Q: What does DFT (PBEsol) give for HgCu4Zr4Ge (Cmmm, orthorhombic) (+1% biaxial strain in the (010) plane)?
A: The lattice constant a is 4.186 Å, the lattice constant b is 12.99 Å, the lattice constant c is 6.215 Å, the density is 8.769 g/cm³, the mean distance to the nearest neighbour is 2.606 Å and the shortest distance from Zr to its first shell of neighbours is 2.753 Å.

Q: What does DFT (PBE) give for PbHfSi2N4O2 (P1, triclinic)?
A: The volume is 15 Å³ per atom.

Task: estimate the LAK result for W3Ta2Ti (P2/m, monoclinic).
Answer: density of states within about 0.2 eV of the Fermi level 0.822 states/eV per atom

Task: estimate the rigid-ion Morse (force field) result for ordered Sn0.5Ge0.5TiO4 (P3, trigonal) (at 1.5 GPa).
Answer: volume 23 Å³ per atom

Task: estimate the DFT (PBE) result for Al5GaInAs7 (Cm, monoclinic) (+1% uniaxial strain along [010]).
Answer: volume 24 Å³ per atom

Q: What does revPBE give for ZnFeO2 (C2/m, monoclinic) (remark: not the ground state; doubtful)?
A: The density of states within about 0.4 eV of the Fermi level is 0.567 states/eV per atom.

Task: estimate the DFT (PBEsol) result for ordered In0.5Al0.5BN2 (P3m1, trigonal).
Answer: bulk modulus 216 GPa

Task: estimate the mBJ result for ZnGeTi2O6 (R3, rhombohedral) (-3% biaxial strain in the (0001) plane, other dimensions held) (remark: doubtful).
Answer: mean electron effective mass 2.92 electron masses

Q: What does rev-vdW-DF2 give for InBr (Cmcm) (-1% uniaxial strain along [100])?
A: The computed band gap is 1.1 eV.
In experiments on unstrained InBr (Cmcm), the band gap is 2.13 eV (single crystal, 2 K, wavelength-modulated absorption).

Q: What does DFT (PBEsol) give for LiC (Immm, orthorhombic) (+2% biaxial strain in the (010) plane)?
A: The volume is 12 Å³ per atom.
When unstrained LiC (Immm) is measured, the volume is 11.99 Å³/atom (diffraction).

Task: estimate the PW91 result for NiCdS2 (R3m, rhombohedral) (remark: doubtful: it includes the strain energy of another functional's geometry).
Answer: formation energy -0.4 eV per atom

Task: estimate the DFT (PBEsol) result for NiCo2FeSi8 (P4/mmm, tetragonal) (at 4 GPa).
Answer: volume 12 Å³ per atom

Task: estimate the DFT (PBEsol) result for WO3 (P4/nmm).
Answer: volume 14 Å³ per atom
Experiment gives it a volume of 13.83 Å³/atom (diffraction).

Q: What does SevenNet-l3i5 (machine-learned potential) give for Ni2PdCo2 (R-3m, rhombohedral)?
A: The volume is 12 Å³ per atom.

Task: estimate the DFT (PBE) result for Co2Ni2SiGe3 (Pm) (-1% uniaxial strain along [010]).
Answer: density of states within about 0.2 eV of the Fermi level 0.381 states/eV per atom

Task: estimate the DFT (PBEsol) result for PtVHf2Si4 (Pm, monoclinic) (+1% uniaxial strain along [100]).
Answer: density of states within about 0.2 eV of the Fermi level 0.460 states/eV per atom

Task: estimate the PET-OMat-S (machine-learned potential) result for FeCo (R-3m, rhombohedral).
Answer: energy relative to the P2/c structure 56.90 meV/atom

Task: estimate the DFT (PBEsol) result for WTi3Si2V2 (Pm, monoclinic).
Answer: mean distance from the V site to its 12 nearest neighbours 2.789 Å

Task: estimate the DFT (PBE) result for MgZnSi4O10 (Amm2).
Answer: density 3.820 g/cm³, mean distance to the nearest neighbour 1.747 Å, lattice constant a 9.791 Å, lattice constant b 3.194 Å, lattice constant c 10.07 Å and mean distance from the Si site to its 6 nearest neighbours 1.899 Å

Q: What does DFT (PBEsol) give for Ba3O2Te (I4/mmm, tetragonal)?
A: The mean electron effective mass is 0.30 electron masses.

Task: estimate the DFT (PBE) result for PtNiGe2 (P21/m) (+1% biaxial strain in the (001) plane, other dimensions held).
Answer: density of states within about 0.2 eV of the Fermi level 0.386 states/eV per atom, energy relative to the unstrained cell 2.817 meV/atom and mean in-plane stress, positive in tension 3.066 GPa

Q: What does PET-OMat-S (machine-learned potential) give for RhCoRu (I4mm, tetragonal) (remark: without LO-TO splitting)?
A: The highest zone-center phonon frequency is 252 cm⁻¹.

Q: What does DFT (PBEsol) give for Ge6STe5 (P1, triclinic) (+1.5% biaxial strain in the (001) plane, other dimensions held)?
A: The hole mass (harmonic mean over directions) is 0.187 m_e.

Q: What does r2SCAN meta-GGA give for LiNbCl3 (P63/mmc) (remark: doubtful)?
A: The density of states within about 0.2 eV of the Fermi level is 0.405 states/eV per atom.